{"formula": "Sn3Si2", "sg": "R3m", "case": "+0.8% uniaxial strain along [11-20]", "xc": "PET-OMAD-S (machine-learned potential)", "cell volume per atom [Å3/atom]": 28.4}
{"formula": "tetragonal LaNi₂S₄", "sg": "I4₁/a, #88", "case": "opposite spins on successive (001) layers", "xc": "r²SCAN", "cell volume per atom [Å3/atom]": 19.4}
{"formula": "PdPt2Sb2", "sg": "R-3m", "case": "-1% uniaxial strain along [11-20]", "xc": "r²SCAN", "cell volume per atom [Å3/atom]": 19.9}
{"formula": "SrBiFeNbO6", "sg": "R3", "case": "-1.5% biaxial strain in the (0001) plane", "xc": "mBEEF", "cell volume per atom [Å3/atom]": 13.3}
{"formula": "MgZnSe2", "sg": "Cm", "xc": "r²SCAN", "cell volume per atom [Å3/atom]": 24.5}
{"formula": "MnAl", "sg": "Pm-3m", "xc": "r²SCAN", "remark": "doubtful", "cell volume per atom [Å3/atom]": 13.9}
{"formula": "orthorhombic TiFe₂B₄", "sg": "Immm, #71", "xc": "MACE-MPA-0 (machine-learned potential)", "cell volume per atom [Å3/atom]": 8.1}
{"formula": "CdO", "sg": "Pm-3m", "case": "at 6 GPa", "xc": "GGA-PBEsol", "cell volume per atom [Å3/atom]": 11.6, "experimental value": "CdO (Fm-3m) at ambient pressure: volume 12.94 Å³/atom (diffraction)"}
{"formula": "orthorhombic ordered PbGe₀.₇₅Sn₀.₂₅", "sg": "Amm2, #38", "case": "at p = 1 GPa", "xc": "rSCAN", "cell volume per atom [Å3/atom]": 32.8}
{"formula": "tetragonal ordered BaZn₃.₅Cd₀.₅", "sg": "P4̄m2, #115", "case": "under uniaxial strain of -1% in the [110] direction", "xc": "GGA-PBEsol", "cell volume per atom [Å3/atom]": 21.9}
{"formula": "monoclinic Pd₂CuIn₄", "sg": "C2/m, #12", "case": "at p = 1 GPa", "xc": "SG4", "cell volume per atom [Å3/atom]": 19.3}
{"formula": "C4H5N3O2", "sg": "P1", "case": "at 1.5 GPa", "xc": "r²SCAN+D3(BJ)", "cell volume per atom [Å3/atom]": 8.6, "experimental value": "C4H5N3O2 (P1) at ambient pressure: volume 9.69 Å³/atom (105 K, diffraction)"}
{"formula": "monoclinic ordered Sn₀.₅Ge₀.₄Si₀.₁", "sg": "Cm, #8", "xc": "optB88-vdW", "cell volume per atom [Å3/atom]": 30.1}
{"formula": "rhombohedral V₄NbCN₄", "sg": "R3m, #160", "xc": "MACE-MPA-0 (machine-learned potential)", "cell volume per atom [Å3/atom]": 9.1}
{"formula": "cubic NiInSn", "sg": "F4̄3m, #216", "xc": "MS-PBEl", "cell volume per atom [Å3/atom]": 19.5}
{"formula": "trigonal RbMgCrCl₆", "sg": "P312, #149", "xc": "HSE06", "cell volume per atom [Å3/atom]": 28.7}